Simulation summary

* TlTaO4 (space group P2/c): r2SCAN meta-GGA calculated band gap 2.71 eV
* InFeLa2O6 (space group P21/c): HSE06 hybrid DFT calculated band gap 3.51 eV
* InBiO3 (space group R3c): r2SCAN meta-GGA calculated band gap 3.54 eV
* alpha-SnO (space group P4/nmm): HSE06 with spin-orbit coupling calculated band gap 0.27 eV; vs measured: band gap = 0.7 eV (indirect, optical absorption)
* K3NbTeS3 (space group P1): HSE06 hybrid DFT calculated band gap 2.50 eV
* Sn5PbPt3 (space group P4/nmm): r2SCAN meta-GGA calculated band gap 0.00 eV
* TiTa(PO4)3 (space group R-3): HSE06 hybrid DFT calculated band gap 4.79 eV
* B2O3 (space group Cmcm): HSE06 hybrid DFT calculated band gap 7.33 eV; vs measured: B2O3 (α, hexagonal, P3121): band gap = 9.0 eV
* Cd6Te5S (space group Cm): DD-r2SCANH with spin-orbit coupling calculated band gap 1.49 eV
* VRb3Se4 (space group Pnma): HSE06 hybrid DFT calculated band gap 2.21 eV
* AlZrHf2 (space group I4/mmm): r2SCAN meta-GGA calculated band gap 0.00 eV
* Ir2OsTi2Ge2 (space group F-43m): DD-RSH-CAM with spin-orbit coupling calculated band gap 0.93 eV
* Hg3PtSrTe (space group Cmcm): r2SCAN meta-GGA calculated band gap 0.00 eV
* La3Ge2Si (space group Pnma): HSE06 hybrid DFT calculated band gap 0.00 eV
* Sc2MgTe4 (space group Pnma): r2SCAN+rVV10 calculated band gap 0.96 eV
* MgTa2O6 (space group Fddd): HSE06 hybrid DFT calculated band gap 4.90 eV; vs measured: MgTa2O6 (P42/mnm): band gap = 4.28 eV (absorption edge in optical transmission)
* Sc15AuGe8Se32 (space group C2/m): r2SCANh calculated band gap 0.89 eV
* NaBaCuSe2 (space group Fddd): HSE06 hybrid DFT calculated band gap 2.01 eV
* Pb12IrBa4 (space group Im-3m): DFT (PBEsol) calculated band gap 0.00 eV
* ZnMg2Te3 (space group C2/m): r2SCAN+rVV10 calculated band gap 2.08 eV
* SrZn4S5 (space group P213): HSE06 hybrid DFT calculated band gap 3.35 eV
* Mg8PbSi7F48 (space group R-3): HSE06 hybrid DFT calculated band gap 6.41 eV
* WBe3N4 (space group P-43m): HSE06 hybrid DFT calculated band gap 4.51 eV
* WCu2O4 (space group I41/amd): r2SCAN+U calculated band gap 0.95 eV; vs measured: WCu2O4 (P1): band gap = 1.97 eV (powder, diffuse reflectance)